Simulation summary

Q: What does r²SCAN give for BaPtSnSi2 [I4mm, No. 107]?
A: The volume per atom is 22.3 A^3/atom.

Task: estimate the PET-MAD-S 1.6 (machine-learned potential) result for chalcopyrite CuInTe2.
Answer: volume per atom 30.3 A^3/atom
In experiments on it, the volume is 29.33 Å³/atom (diffraction).

Q: What does r²SCAN give for Sr2RhZn [Amm2, No. 38]?
A: The volume per atom is 28.3 A^3/atom.

Task: estimate the PET-OMAD-S (machine-learned potential) result for K2PdH6 [Fm-3m].
Answer: volume per atom 14.7 A^3/atom

Task: estimate the HSEsol result for B2 CoZr (remark: not the ground state).
Answer: volume per atom 16.5 A^3/atom
In the lab, CoZr (Pm-3m) shows a volume of 16.29 Å³/atom (diffraction).

Task: estimate the SevenNet-l3i5+D3(BJ) (machine-learned potential) result for ZnCdAl2Cl8 [P1, No. 1].
Answer: volume per atom 27.4 A^3/atom

Task: estimate the HSE06 result for Nb6WZn [I4/mmm, No. 139].
Answer: volume per atom 17.2 A^3/atom

Q: What does PBEsol give for MgScIrGe [F-43m, No. 216]?
A: The volume per atom is 15.7 A^3/atom.

Q: What does r²SCAN give for La4N2S3 [C2/c] (-3% uniaxial strain along [010])?
A: The volume per atom is 23.7 A^3/atom.

Task: estimate the PBEsol result for MgAl2O4 spinel [Fd-3m, No. 227].
Answer: volume per atom 9.5 A^3/atom
As measured, it has a volume of 9.42 Å³/atom (diffraction).

Task: estimate the AM05 result for SrMgSF2 [P4mm].
Answer: volume per atom 17.5 A^3/atom

Q: What does AM05 give for InGaBP3 [P3m1] (-1% uniaxial strain along [0001])?
A: The volume per atom is 18.8 A^3/atom.

Task: estimate the HSE06 result for SrMg2P2 [I4/mmm, No. 139].
Answer: volume per atom 22.5 A^3/atom

Task: estimate the r²SCAN result for MoP [Pnma, No. 62].
Answer: volume per atom 14.5 A^3/atom
In experiments on MoP (P-6m2), the volume is 14.35 Å³/atom (diffraction).

Q: What does r²SCAN give for KHI2 [I4/mcm, No. 140]?
A: The volume per atom is 35.0 A^3/atom.

Task: estimate the PBEsol result for RbK2YI6 [R-3, No. 148].
Answer: volume per atom 48.1 A^3/atom

Task: estimate the r²SCAN result for Mg3HgO4 [P3m1, No. 156].
Answer: volume per atom 13.1 A^3/atom

Q: What does r2SCAN+D3(BJ) give for SbF3 [Ama2, No. 40]?
A: The volume per atom is 15.9 A^3/atom.
In experiments on SbF3 (Ama2), the volume is 16.76 Å³/atom (diffraction).

Q: What does LDA give for In4AsPSb2 [I-4, No. 82] (uniaxial [001] strain of +2%)?
A: The volume per atom is 29.8 A^3/atom.

Q: What does r2SCAN+D3(BJ)-ATM give for Ti2GaO [R3m, No. 160]?
A: The volume per atom is 12.6 A^3/atom.

Q: What does HSE03 give for Mg2InN [R-3m, No. 166]?
A: The volume per atom is 17.1 A^3/atom.

Task: estimate the PET-OMat-S+D3(BJ) (machine-learned potential) result for O [P3221, No. 154].
Answer: volume per atom 13.3 A^3/atom

Task: estimate the B1WC result for ZnAlPSe [R3m, No. 160].
Answer: volume per atom 21.1 A^3/atom

Task: estimate the GFN1-xTB (tight binding) result for In4As2PSb [I-4, No. 82] ((001) plane strained biaxially by +2%).
Answer: volume per atom 29.3 A^3/atom

Q: What does r2SCAN0+SOC give for PbHg3S4 [I-42m]?
A: The volume per atom is 27.4 A^3/atom.

Task: estimate the SevenNet-0+D3(BJ) (machine-learned potential) result for ZnSe2C2O6F6 [R-3, No. 148].
Answer: volume per atom 13.8 A^3/atom

Q: What does PBEsol give for Y6Ge3Se2S [C2/m, No. 12] ((001) plane strained biaxially by +0.75%)?
A: The volume per atom is 23.7 A^3/atom.

Q: What does HISS give for CoSn2 [I4/mcm, No. 140]?
A: The volume per atom is 17.3 A^3/atom.
In the lab, it shows a volume of 18.42 Å³/atom (diffraction).

Task: estimate the PBEsol result for Be2Cd2HgTe5 [R3m, No. 160].
Answer: volume per atom 29.2 A^3/atom

Task: estimate the HSE06 result for ScIr2CuB2 [Cmmm, No. 65].
Answer: volume per atom 12.4 A^3/atom

Q: What does r²SCAN give for LaPtGaN [P4/nmm, No. 129]?
A: The volume per atom is 17.6 A^3/atom.

Q: What does r2SCAN+rVV10 give for Ni5InP [P4/mmm, No. 123]?
A: The volume per atom is 12.0 A^3/atom.